Calculated properties

With DFT-r2SCAN, we obtain for NdSm$_4$N$_5$ (No. 79) a formation energy of -1.71 eV per atom.
Calculations on a disordered solid solution of BaCo$_{0.75}$Mg$_{0.25}$F$_4$ (No. 9) with r²SCAN+U yield a formation energy of -3.48 eV per atom.
In the lab, SmS (Fm-3m) shows a formation enthalpy of -103.2 kcal/mol, or -2.238 eV/atom (298 K). Calculations on NaCl-type SmS (4f states included as valence states) with r²SCAN+U yield a formation energy of -2.43 eV per atom.
In experiments on ZrCl3 (phase not stated), the formation enthalpy is -179 kcal/mol (single crystal, 298.15 K). With LAK, we obtain for ZrCl$_3$ (No. 193) a formation energy of -2.14 eV per atom.
Experiment gives V3Sn (Pm-3n) a formation enthalpy of -66.9 kJ/mol (cubic, 298 K). Calculations on A15 V3Sn (Pm-3n) with r²SCAN0 yield a formation energy of -0.66 eV per atom.
Calculations on Sr5Si2Sb (I4/mcm) with DFT-r2SCAN yield a formation energy of -0.76 eV per atom.
Calculations on ZrTiNb (No. 24) with DFT-r2SCAN yield a formation energy of 0.10 eV per atom.
Experiment gives In2Te3 (F-43m) a formation enthalpy of -191.7 kJ/mol, or -0.3974 eV/atom. With MS2, we obtain for In$_2$Te$_3$ (No. 44) a formation energy of -0.29 eV per atom.
With PBE0, we obtain for L12 CrPt3 (Pm-3m) a formation energy of -0.34 eV per atom.
With r²SCAN+rVV10, we obtain for C$_{20}$H$_{22}$F$_6$S$_2$Sb (No. 2) a formation energy of -0.41 eV per atom.
With DFT-r2SCAN, we obtain for SrFeN$_2$ (No. 14) a formation energy of -0.56 eV per atom.
In experiments on NbSn0.3333 (alloy, Pm-3n), the formation enthalpy is -0.1678 eV/atom (298 K, Knudsen effusion mass spectrometry at high temperature). With MS2, we obtain for A15 Nb$_3$Sn a formation energy of -0.26 eV per atom.
Calculations on Sr$_5$In$_2$N$_4$ (No. 64) with DFT-r2SCAN yield a formation energy of -0.68 eV per atom.
Calculations on Sb$_2$Po$_2$S (No. 166) with r²SCAN+rVV10 yield a formation energy of -0.12 eV per atom.
Calculations on Ba$_4$PtCuZn$_2$ (No. 38) with r²SCAN+rVV10 yield a formation energy of -0.34 eV per atom.
In the lab, TiNi (Pm-3m) shows a formation enthalpy of -15.9 kcal/mol (CsCl type, 298 K). With r²SCAN0, we obtain for B2 TiNi a formation energy of -0.49 eV per atom.
Calculations on Sm$_3$SbO$_3$ (No. 12) with DFT-r2SCAN yield a formation energy of -3.05 eV per atom.
Calculations on spinel FeV$_2$O$_4$ with DFT-HSE06 yield a formation energy of -2.47 eV per atom.
Calculations on Ba$_2$MgAg (No. 160) with r²SCAN+rVV10 yield a formation energy of -0.10 eV per atom.
Calculations on BiSbTeSe$_2$ (No. 160) with PBE0 yield a formation energy of -0.28 eV per atom.
Calculations on FrMn2F6 (Imma) with r²SCAN+U yield a formation energy of -2.96 eV per atom.
With PBE0, we obtain for half-Heusler YPtSb a formation energy of -1.45 eV per atom.
With DFT-r2SCAN, we obtain for Y4Cu3Al (Pmm2) a formation energy of -0.26 eV per atom.
Calculations on BiSb (No. 160) with r²SCAN+rVV10 yield a formation energy of -0.01 eV per atom.
With optB86b-vdW, we obtain for marcasite CrSb$_2$ a formation energy of 0.06 eV per atom.
When AlSb (F-43m) is measured, the formation enthalpy is -50.2 kJ/mol. Calculations on AlSb (No. 216) with MS2 yield a formation energy of -0.23 eV per atom.
With DFT-r2SCAN, we obtain for Mn$_2$N (No. 63) a formation energy of -0.43 eV per atom.
With r²SCAN+rVV10, we obtain for Tl$_2$PaSnSe$_4$ (No. 10) a formation energy of -0.91 eV per atom.
Calculations on Heusler Pd$_2$ZrSn with MS2 yield a formation energy of -0.81 eV per atom.
With DFT-r2SCAN, we obtain for RbC$_6$O$_2$Br$_4$ (No. 19) a formation energy of -0.30 eV per atom.
With r²SCAN+U, we obtain for NaMoO$_2$ (No. 13) a formation energy of -1.98 eV per atom.
Calculations on WTcTe$_4$ (No. 1) with r²SCAN+rVV10 yield a formation energy of -0.20 eV per atom.